formula & symmetry & system & measured & method & remark & result \\
\hline
spinel MnFe2O4 & Fd-3m & - & formation enthalpy = -292.8 kcal/mol (spinel, 298 K, galvanic cell EMF) & BLYP & - & ΔE$_f$ -1.5 eV/atom \\
Eu$_2$W$_3$O$_{12}$ (europium(III) tungstate) & C2/c & - & - & PBE0 & - & high-frequency relative permittivity 3.69 \\
spinel ZnFe2O4 & Fd-3m & on the r2SCAN+U structure & smallest direct gap = 2.3 eV (spinel, optical) & G0W0 from r2SCAN+U & - & computed direct gap E$_g$^dir 3.14 eV \\
orthorhombic diantimony triselenide & - & - & highest zone-centre phonon = 213.3 cm⁻¹ (orthorhombic Pbnm, single crystal, Raman spectroscopy) & r2SCANh & without LO-TO splitting & maximum zone-center phonon frequency (no LO-TO splitting) 242 cm⁻¹ \\
trirutile cobalt(II) antimonate & - & - & optical gap = 1.82 eV (powder, UV-visible spectroscopy) & HSE06+D3 & D3 may have made this false & computed E$_{gap}$ 2.1 eV \\
haydeeite (Cu$_3$Mg(OH)$_6$Cl$_2$) & - & - & - & vdW-DF2 & - & magnetic moment per atom 0.1 μB/atom \\
La3LuSe6 & Pnnm & - & - & rVV10 & - & ΔE$_f$ -2.0 eV/atom \\
LaRhO$_3$ (lanthanum rhodium oxide) & Pnma & - & volume = 12.43 Å³/atom (294 K, diffraction) & r2SCANh & - & cell volume per atom 12 Å³ per atom \\
Nd$_3$Ni$_{13}$B$_2$ & P6/mmm & - & Debye temperature = 285.9 K (from data over 0.3-300 K) & r2SCANh & perhaps far from converged in the k-mesh & θ$_D$ 408 K \\
dinickel orthosilicate spinel & - & - & - & vdW-DF2 & in its own antiferromagnetic order & magnetic moment per atom 0.0 μB/atom \\
SmScO3 & Pnma & - & - & r2SCAN & - & G$_{iso}$ 89.5 GPa; elastic constant C$_{11}$ 311 GPa; elastic constant C$_{12}$ 120 GPa; elastic constant C$_{13}$ 131 GPa; elastic constant C$_{44}$ 88.7 GPa \\
zinc-blende cadmium(II) telluride & - & - & C44 = 19.9 GPa (cubic, single crystal) & OFR2 & - & elastic constant C$_{33}$ 52.4 GPa; elastic constant C$_{44}$ 19.3 GPa; elastic constant C$_{66}$ 19.3 GPa \\